Simulation summary

According to HSE06, a two-dimensional structure of CoO₈Cl₂ (R-3) (2 layers) has a magnetic moment of 0.27 μB per atom.
At the PBEsol level, the titanium vanadium sulfide Ti₃VS₈ (Immm) shows a magnetic moment of 0.01 μB per atom.
At the rev-vdW-DF2 level, Sc₅Co₄Ga intermetallic (P4/mmm) (remark: doubtful) shows a magnetic moment of 0.08 μB per atom.
According to PBEsol, the (110) facet of MnRh₂Ga intermetallic (Fm-3m) (10.6 Å film) has a magnetic moment of 1.03 μB per atom.
When Fe3S4 (Fd-3m) is measured, the saturation moment per atom is 0.4843 μB (powder, 10 K, magnetometry). At the r²SCAN level, Fe3S4 (P63/m) shows a magnetic moment of 1.51 μB per atom.
According to r²SCAN, a film, in (110) orientation, of cesium thallium manganese chloride Cs₂TlMnCl₆ (about 8 Å thick (on the ordered crystal's own axes), with I for the outermost Cl) has a magnetic moment of 0.43 μB per atom.
According to r²SCAN, the (100) facet of barium uranium telluride BaUTe₄ (C2/m) (6.1 Å film) (remark: doubtful) has a magnetic moment of 0.39 μB per atom.
According to BEEF-vdW, Fe₂CoPt intermetallic (I-4m2) has a magnetic moment of 1.84 μB per atom.
At the PBEsol+SOC level, gadolinium monosilicide (010) (Pnma) (3.8 Å film) shows a magnetic moment of 3.48 μB per atom.
At the PBEsol level, the (110) facet of Mg₃Gd intermetallic (Fm-3m) (5.1 Å film) (remark: not the ground state) shows a magnetic moment of 1.83 μB per atom.
At the r2SCAN+rVV10 level, Sr2CoOsO6 (I4/m) shows a magnetic moment of 0.52 μB per atom.
At the r2SCAN+rVV10 level, Ni₂Ge₃O₈ (100) (C2/m) (14.1 Å film) shows a magnetic moment of 0.31 μB per atom.